Simulation summary

SrCa$_2$Zn$_2$ intermetallic [Cmmm, no. 65] by r2SCAN => bulk elastic modulus 25 GPa
AgAl$_5$Se$_8$ (silver aluminum selenide) [C2, no. 5] by r2SCAN => bulk elastic modulus 42 GPa
BaCo$_2$Ge$_2$ (barium cobalt germanide) [I4/mmm, no. 139] by r2SCAN => bulk elastic modulus 58 GPa
Pd$_6$PtBi intermetallic [P4/mmm, no. 123] by r2SCAN => bulk elastic modulus 172 GPa
VPd$_4$Au intermetallic [Pmmm, no. 47] by r2SCAN => bulk elastic modulus 178 GPa
Lu$_5$Ga$_3$O (lutetium gallium oxide) [I4/mcm, no. 140] by r2SCAN => bulk elastic modulus 78 GPa
Pd25Ge9 [P-3] by r2SCAN => bulk elastic modulus 170 GPa
Ni7Pt5 [P2] by r2SCAN => bulk elastic modulus 218 GPa
Mg3Ni3PdO8 [R-3m] by r2SCAN+U => bulk elastic modulus 162 GPa
FePSe [P2$_1$/c, no. 14] by r2SCAN => bulk elastic modulus 150 GPa
Rh$_4$PdPt$_2$ intermetallic [R$\bar{3}$m, no. 166] by r2SCAN => bulk elastic modulus 249 GPa
TaPdCu$_4$ intermetallic [F$\bar{4}$3m, no. 216] by r2SCAN => bulk elastic modulus 201 GPa
CaNb$_3$Se$_6$ (calcium niobium selenide) [P6$_3$/mcm, no. 193] by r2SCAN => bulk elastic modulus 58 GPa
hcp lanthanum [P6$_3$/mmc, no. 194] by r2SCAN => bulk elastic modulus 22 GPa [experiment: La (4-layer polytype, P63/mmc): bulk modulus = 27.9 GPa (CRC handbook value)]
GaInZnSe$_2$S$_2$ [P1, no. 1] by r2SCAN => bulk elastic modulus 42 GPa
SrHf2N3 [Immm] by r2SCAN => bulk elastic modulus 163 GPa
Co$_7$Se$_8$ (cobalt selenide) [P3$_1$21, no. 152] by r2SCAN => bulk elastic modulus 89 GPa
Cd$_5$OS$_4$ [I$\bar{4}$m2, no. 119] by r2SCAN => bulk elastic modulus 67 GPa
Nb14FePt [P4/mmm] by r2SCAN => bulk elastic modulus 182 GPa
VPO$_4$ (vanadium(III) phosphate) [Pnma, no. 62] by r2SCAN+U => bulk elastic modulus 120 GPa
Ca$_2$La$_3$N$_4$ (calcium lanthanum nitride) [C2/m, no. 12] by r2SCAN => bulk elastic modulus 82 GPa
Ba$_2$MgAu$_6$Al intermetallic [R$\bar{3}$m, no. 166] by r2SCAN => bulk elastic modulus 62 GPa
CsRbCd$_2$Sb$_2$ (cesium rubidium cadmium antimonide) [P$\bar{3}$m1, no. 164] by r2SCAN+rVV10 => bulk elastic modulus 25 GPa
HfN (hafnium mononitride) [P6$_3$/mmc, no. 194] by r2SCAN => bulk elastic modulus 278 GPa [experiment: HfN (Fm-3m): bulk modulus = 260 GPa]